DFT results

A (110)-oriented surface of orthorhombic CaMoO3 was studied in DFT-PBEsol (remark: perhaps lowered by a distortion), where its surface energy γ equals 1.4 J/m^2.

Within DFT-r2SCAN, a (100)-oriented surface of Ni7Ga3 [C2/m, monoclinic] is found to have a surface energy γ of 1.9 J/m^2.

MgZnTeSe [R3m, rhombohedral] was studied in r²SCAN+rVV10, where its average volume per atom equals 27 Å³ per atom.

Au3F8 [P21/c] was studied in r²SCAN+D4, where its calculated density equals 7.78 g/cm³ and its energy above the convex hull of competing phases equals -16 meV atom⁻¹.

Substitutional N on the O site (N_{O}) in carbon dioxide [P4_2/mnm, tetragonal] was studied in the study of a defect (r²SCAN+rVV10, against HSE06's band edges), where its energy of formation of the defect with the Fermi energy at the gap centre, in the growth limit that favours it equals 3.77 eV.

Within DFT-r2SCAN, a (101)-oriented surface of osmium disilicide [Cmce, orthorhombic] is found to have a surface energy γ of 1.7 J/m^2.

Within RPBE, NiIrGe2 [P2_1/m, monoclinic] (slab: large) is found to have a RPBE adsorption energy of H of -0.18 eV, a RPBE adsorption energy of S of -0.683 eV and a RPBE adsorption energy difference E_ads(H) − E_ads(S) of 0.50 eV.

vanadium(III) fluoride [R-3c, rhombohedral] was studied in DFT-HSE06, where its calculated bandgap energy equals 2.8 eV.

Y3MgZn4 [P4/mmm, tetragonal] was studied in DFT-r2SCAN, where its net spin moment equals 0.0 Bohr magnetons per atom.

BaCuBi [P6_3/mmc, hexagonal] (compare: mixture) was studied in PBEsol against the same mixture relaxed again, where its E(compound) − E(competing-phase mixture) in PBEsol equals 65 meV atom⁻¹.

A (100)-oriented surface of Sr2La8ZrSi5O26 [P1, triclinic] was studied in DFT-r2SCAN (remark: may be polar), where its surface energy γ equals 1.6 J/m^2.

Mn2FeSi [F-43m, cubic] was studied in DFT-r2SCAN, where its shear modulus μ equals 100 GPa and its Young modulus equals 241 GPa.

A (121)-oriented surface of zeta-Fe2N-type tungsten semicarbide was studied in DFT-PBEsol, where its electron work function equals 4.9 eV. In the lab, W2C (phase not stated) shows a work function of 4.58 eV (Richardson value, A = 190 A/cm2K2, thermionic emission).

A (101)-oriented surface of trirutile Al2TeO6 was studied in HSE06, as a correction to r²SCAN+U+rVV10 (remark: about 1.1 eV more on a face of like energy), where its ionization energy (HSE06) equals 8.22 eV and its EA (HSE06, most stable surface) equals 3.93 eV.

A neutral S vacancy (V_{S}) in Sr2SiS4 [P2_1/m, monoclinic] (at the S-rich extreme) was studied in DFT-r2SCAN, where its defect formation enthalpy ΔHf equals 3.0 eV.

Sr2Y2O5 [Cmcm, orthorhombic] was studied in DFT-r2SCAN, where its net spin moment equals 0.0 Bohr magnetons per atom.

GaAl4Sb5 [Imm2, orthorhombic] was studied in DFT-HSE06, where its calculated smallest valence-to-conduction band separation at the same k-point equals 1.85 eV and its calculated band gap including spin-orbit coupling equals 1.38 eV. Experiment gives Al0.8Ga0.2Sb (alloy, F-43m) a band gap of 1.49 eV (300 K, cast ingot, p-type 8.6e17 to 2.8e18 cm-3, optical).

tetradymite-type Sb2Te2Se was studied in r²SCAN+rVV10, where its calculated density equals 6.18 g/cm³, its energy above the convex hull of competing phases equals -12 meV atom⁻¹ and its cohesive energy equals 2.86 eV per atom.

Within r²SCAN+rVV10, BaTe3 [P-421m] is found to have an E_f of -1.1 eV per atom.

Gd5Pt2Sb [I4/mcm, tetragonal] was studied in DFT-r2SCAN, where its B0 equals 59 GPa.

Within DFT-r2SCAN, a dilute Li impurity in YZr4N6 [Cmcm, orthorhombic] is found to have a lithium heat of solution of -1.01 eV, a solution energy of Li referenced to its chemical potential at saturation of 0.11 eV and a ΔV_rel(Li) of -2.7 Å3.

Within DFT-r2SCAN, PtSi29N40 [P1, triclinic] is found to have an average volume per atom of 10 Å³ per atom.

lithium hexahydroaluminate [R-3, rhombohedral] was studied in DFT-HSE06, where its E_f equals -0.3 eV per atom. Experimentally, it has a formation enthalpy of -311 kJ/mol (most negative of the experimental literature values in a review).

FeSiAsO6 [P-31c, trigonal] was studied in DFT-HSE06, where its calculated smallest valence-to-conduction band separation at the same k-point equals 3.54 eV, its calculated density equals 5.15 g/cm³ and its energy above the convex hull of competing phases equals 92 meV atom⁻¹.

Within DFT-r2SCAN, MgSi16O32 [P2/m, monoclinic] is found to have a net spin moment of 0.0 Bohr magnetons per atom.

Within HSE06 with spin-orbit coupling, CdSn2As2 [I41/amd] is found to have a calculated bandgap energy of 0.0 eV.

Within a fit to the RPA's screening (on r²SCAN's bands), Mg6Se5S [C2/m] is found to have an inverse screening radius of 1.24 Å⁻¹.

Within r²SCAN+rVV10, KAu2Bi4 [P4_2/mnm, tetragonal] is found to have a net spin moment of 0.0 Bohr magnetons per atom.

Co8Ni23Os [P4/mmm, tetragonal] was studied in DFT-r2SCAN, where its E_f equals 0.0 eV per atom.

ZrRuAs [P-62m] was studied in DFT-r2SCAN, where its equilibrium crystal shape (ECS) elongation equals 1, its flatness of the Wulff polyhedron equals 1.069, its surface area fraction of the dominant form on the equilibrium crystal shape equals 74 %, its mean surface energy of the equilibrium morphology equals 1.53 J/m^2, its energy of formation of a 5 nm nanocrystal equals -0.742 eV per atom and its Wulff crystal sphericity equals 0.92.

TiNbGaC [P-3m1, trigonal] was studied in DFT-r2SCAN, where its shear modulus μ equals 118 GPa and its Young modulus equals 288 GPa.

Within DFT-r2SCAN, Ta4ReAs4 [I4/m, tetragonal] is found to have an E_f of -0.5 eV per atom.